Computed values

## tetragonal Hf1 Mn2 Ni9 (P4/mmm, no. 123), +0.75% strain applied along the [100] axis
r2SCAN results
volume per atom: 12 Å³/atom

## rhombohedral Fe1 O6 Sc2 Sr1 (R3̄, no. 148)
r2SCAN results
magnetization M: 0.2 μB/atom

## rhombohedral Bi2 Ca1 O6 Zr1 (R3, no. 146)
HSE06 results
lattice constant a: 5.931 Å
c-axis length: 15.02 Å
density ρ: 7.023 g/cm3
average nearest-neighbor distance ⟨dNN⟩: 2.147 Å

## monoclinic Cs1 H1 S1 (P2₁/m, no. 11), lattice parameters set to CsHSe values
PBEsol+D4 results
conduction-band effective mass: 0.37 m_e

## Hf5ZrN2 (C2)
r2SCAN results
E_form: -1.1 eV atom⁻¹

## monoclinic Ag4 Si2 Sr3 (C2/m, no. 12), lattice parameters set to Sr₃Zn₄Si₂ values
PBEsol results
DOS within ~0.2 eV of EF: 0.440 states/eV per atom

## tetragonal Cu2 Hf1 S4 Zn1 (P4̄2m, no. 111)
PET-OMAD-S (machine-learned potential) results
E_form: -0.8 eV atom⁻¹

## Li2CsICl2 (I-42m)
PBEsol results
conduction-band effective mass: 0.39 m_e

## perovskite CdTiO₃ (Pnma, no. 62)
PBEsol results
VRH shear modulus G: 91.28 GPa
E_Hill: 238.6 GPa
Poisson's ratio (Voigt–Reuss–Hill average): 0.307
longitudinal sound velocity vl (polycrystalline): 7.178 km/s
polycrystalline transverse sound velocity: 3.788 km/s
experiment: shear modulus 98 GPa (perovskite, isotropic aggregate), longitudinal speed of sound 7.36 km/s (perovskite structure, polycrystal, bulk density 6.11 g/cm3), transverse speed of sound 3.93 km/s (perovskite structure, polycrystal, bulk density 6.331 g/cm3)

## triclinic Al1 Ga1 In1 Sb3 (P1, no. 1), atomic ordering with P1 symmetry
MVS results
remark: doubtful: the cells may differ in a second way, such as a distortion that only some of them made, so their differences needn't come from the stated change
DOS within ~0.4 eV of EF: 0.392 states/eV per atom

## monoclinic Ba2 O10 P2 U1 (C2/m, no. 12), +2.25% (100) biaxial strain
PBEsol results
computed energy gap: 2.3 eV

## tetragonal Ba1 La2 Mg1 S5 (I4/mcm, no. 140), +2% strain applied along the [110] axis
PET-OMAD-S (machine-learned potential) results
E_strained − E_unstrained: 1.572 meV/atom
uniaxial tensile stress (negative in compression): 1.088 GPa

## tetragonal Hf7 Mo1 (P4/mmm, no. 123)
MS0 results
DOS within ~0.2 eV of EF: 1.417 states/eV per atom

## orthorhombic Ba3 O1 (Cmme, no. 67)
r2SCAN+D3(BJ) results
computed energy gap: 0.0 eV

## tetragonal Cd4 Mg1 Se5 (I4̄, no. 82)
HSE06 results
computed direct band gap: 1.967 eV

## orthorhombic Bi9 Cd4 Sr9 (Pbam, no. 55)
r2SCAN+D3(BJ) results
volume per atom: 34 Å³/atom

## Li2Au2SeS (C2/m), +1% biaxial strain in the (010) plane
PBEsol results
computed direct band gap: 1.465 eV

## tetragonal As4 Be2 Pb1 Sn1 (I4̄, no. 82)
PET-OMAD-S (machine-learned potential) results
lowest zone-center optical phonon frequency (negative if imaginary): 66.22 cm⁻¹

## cubic Ga4 N1 Sb3 (Pm3̄m, no. 221)
r2SCAN results
volume per atom: 21 Å³/atom

## rhombohedral Al4 C5 Zr2 (R3̄m, no. 166), ε = +1.5% along [11̄00], all other strain components zero
PBEsol results
DOS within ~0.4 eV of EF: 0.175 states/eV per atom
E_strained − E_unstrained: 3.042 meV/atom
uniaxial tensile stress (negative in compression): 5.516 GPa

## orthorhombic Cl2 O2 Te1 (Fdd2, no. 43)
r2SCAN+D3(BJ) results
density ρ: 3.181 g/cm3
average nearest-neighbor distance ⟨dNN⟩: 1.988 Å
lattice constant a: 10.62 Å
lattice constant b: 13.93 Å
c-axis length: 6.505 Å
Te-site bond length averaged over the 2 nearest neighbours: 1.783 Å

## triclinic C₁₁H₁₅AgCl₂N₂O₂ (P1, no. 1)
r2SCAN+D3(BJ)-ATM results
directional harmonic mean hole mass ⟨1/mh*⟩⁻¹: 3.594 m_e

## Ag2AsOF5 (Imm2)
DD-PBE0 results
computed direct band gap: 5.717 eV

## D022 NbAl3 (I4/mmm)
r2SCAN results
DOS within ~0.2 eV of EF: 0.147 states/eV per atom

## monoclinic Mg2 Pd3 Pt9 Sc2 (Cm, no. 8), ordered, space group Cm, 42% unlike pairs
r2SCAN results
DOS within ~0.4 eV of EF: 0.741 states/eV per atom
configurational energy (I4/mmm ordering taken as zero): 0.364 meV/atom

## monoclinic Ir1 La4 Pd1 Sn8 (Cm, no. 8)
r2SCAN results
Ir-site bond length averaged over the 5 nearest neighbours: 2.643 Å

## TiIrCo4 (F-43m)
vdW-DF results
DOS within ~0.2 eV of EF: 1.257 states/eV per atom
spin polarization around the Fermi energy: -60.23 %
largest on-site spin moment: 1.413 μ_B

## monoclinic Cr1 Si1 (P2₁/c, no. 14), -1% strain applied along the [100] axis
r2SCAN results
volume per atom: 12 Å³/atom
experiment: unstrained Cr1 Si1 (P213): volume 12.33 Å³/atom (diffraction)

## orthorhombic C2 Hg1 N2 S2 (Cmce, no. 64)
r2SCAN+D3(BJ) results
volume per atom: 19 Å³/atom
experiment: C2 Hg1 N2 S2 (C2/m): volume 20.12 Å³/atom (diffraction)

## orthorhombic Bi1 Cu3 (Pmmn, no. 59)
PBEsol results
DOS within ~0.2 eV of EF: 0.375 states/eV per atom

## C4H24Cl2N8NiO8Se4 (P-1), on the lattice of C4H24Cl2N8NiO8S4
revPBE0 results
magnetization M: 0.0 μB/atom

## orthorhombic Al8 C1 N4 S2 Si1 (Amm2, no. 38), -1.5% strain applied along the [100] axis
r2SCAN results
volume per atom: 14 Å³/atom